1. Pt₆GaGe in I4̄2m, #121, +1.6% biaxial strain in the (001) plane, other dimensions held: PBEsol density of states within about 0.2 eV of the Fermi energy 0.555 states/eV per atom, E_strain 11.09 meV atom⁻¹, half-trace of the in-plane stress tensor (compression negative) 7.334 GPa
2. BaNa₂GeSSe₃ in Cm, #8, +2% biaxial strain in the (001) plane: LMBJ direction-averaged hole mass m_h (harmonic mean) 1.368 m₀
3. Gd2CN2O2 in P-3m1, on the lattice of Nd2CN2O2: PBEsol mean NN distance 1.843 Å, average distance from the Gd site to its 7 nearest neighbors 2.438 Å
4. C₈H₂₀AsLiO₄ in C2/c, #15, at 12 GPa: r2SCAN+rVV10 maximum spin magnetic moment on a single atom 0.759 μ_B
5. ordered Mg₀.₅Cd₀.₅Te in Amm2, #38, +3% uniaxial strain along [010]: HSE06 calculated bandgap energy 2.1 eV
6. Ti3Ga2 in P4/mbm: PBEsol density of states within about 0.2 eV of the Fermi energy 1.200 states/eV per atom
7. BaLuAgS₃ in Cmcm, #63, +1% biaxial strain in the (001) plane, other dimensions held: HSE06 calculated bandgap energy 2.6 eV
8. Pb₆S₂SeTe₃ in Pmmm, #47: HSE06 calculated bandgap energy 0.4 eV
9. C3H6CrN2O6 in P21/m, at 2 GPa: LDA average volume per atom 9 Å3/atom
10. TiV₅ in Cmmm, #65: HSE06 lowest optical phonon frequency at Γ (imaginary shown as negative) 86.43 cm⁻¹
11. TaNb₅C₃Te₆ in Cm, #8: HSE03 calculated bandgap energy 0.0 eV
12. SnTi₃C₂Se₂ in P3m1, #156: PBEsol E_f -0.7 eV/atom
13. Ta₅Bi in Cmmm, #65: PBEsol lowest optical phonon frequency at Γ (imaginary shown as negative) 55.73 cm⁻¹
14. CuGa₄MnSe₈ in R3m, #160, +3% biaxial strain in the (0001) plane: HSE06 calculated bandgap energy 0.0 eV
15. Ta₂V₃N₅ in P6̄m2, #187: LDA density of states within about 0.2 eV of the Fermi energy 0.127 states/eV per atom
16. CBr₃F₃Ge in C2/m, #12: SOGGA11 direction-averaged hole mass m_h (harmonic mean) 2.712 m₀
17. Hf4ZrTiN4O6 in Cm, at 4 GPa: r2SCAN calculated bandgap energy 2.6 eV
18. Nb₃Mo₂Co in Cmmm, #65: MACE-MPA-0 (machine-learned potential) lowest optical phonon frequency at Γ (imaginary shown as negative) 107.1 cm⁻¹
19. SnPt₄S₇Se₃ in P3m1, #156: rev-vdW-DF2 E_f -0.4 eV/atom
20. Ni₇Pd₂ in P6̄2m, #189: r2SCAN magnetic moment per atom 0.7 μB/atom
21. Sr₂NiH₄ in I4/mmm, #139: HSE06 E_f -0.4 eV/atom
22. TaMo₁₅ in Pm3̄m, #221, +0.5% biaxial strain in the (001) plane: r2SCAN density of states within about 0.4 eV of the Fermi energy 0.567 states/eV per atom, E_strain 1.430 meV atom⁻¹, half-trace of the in-plane stress tensor (compression negative) 2.849 GPa
23. PbI₂, sheet, +0.5% biaxial strain in its plane: PBEsol direction-averaged hole mass m_h (harmonic mean) 1.165 m₀, E_strain 0.158 meV atom⁻¹, average in-plane stress (tensile positive) 0.093 N/m
24. L10 NbIr, -2% uniaxial strain along [001]: LDA average volume per atom 15 Å3/atom; vs experiment: unstrained NbIr (P4/mmm): volume 15.67 Å³/atom (diffraction)